First-principles data

HSE run on CuPt-type In0.5Al0.5P, at 2 GPa finished: calculated smallest direct gap = 2.580 eV [experimental value: In0.5Al0.5P (alloy, F-43m): smallest direct gap 2.61 eV (film, 6e+17 carriers per cm³, p-type cladding layer in laser structure, photoreflectance)]
r²SCAN run on HgYCsSe3 [Cmcm] finished: calculated smallest direct gap = 1.862 eV [experimental value: band gap 2.54 eV (single crystal, (001) face, single-crystal optical absorption)]
GFN1-xTB (tight binding) run on ordered Ge0.5Si0.5C [P-4m2], at 10 GPa finished: calculated smallest direct gap = 3.213 eV
RS-DDH+SOC run on TiAg2CdS4 [I-4], on the lattice of MgAg2TiS4 finished: calculated smallest direct gap = 2.497 eV
r²SCAN run on SrSiF6 [Fm-3m], on the lattice of SrTiF6 finished: calculated smallest direct gap = 7.415 eV
M11 run on MgPb2SSe2 [Imm2], -0.75% uniaxial strain along [100] finished: calculated smallest direct gap = 5.906 eV
r²SCAN+D3(BJ)+SOC run on TaRbSBr4 [C2] finished: calculated smallest direct gap = 2.390 eV
HISS run on NaBHfO4 [I-4], on the lattice of NaBTiO4 finished: calculated smallest direct gap = 7.323 eV
HSE run on BeCd3Se4 [I-42m], on the lattice of BeZn3Se4 finished: calculated smallest direct gap = 2.516 eV
HSE run on InSc6N7 [I4/mmm] finished: calculated smallest direct gap = 1.094 eV
HSE run on 15R-ZnS [R3m], +1.6% biaxial strain in the (0001) plane, other dimensions held finished: calculated smallest direct gap = 3.305 eV [experimental value: unstrained ZnS (β, F-43m): band gap 3.6 eV (0 K)]
GW (G0W0 from LDA) run on CuBC4N4 [P-43m], -4.5% uniaxial strain along [001], other dimensions held finished: calculated smallest direct gap = 5.385 eV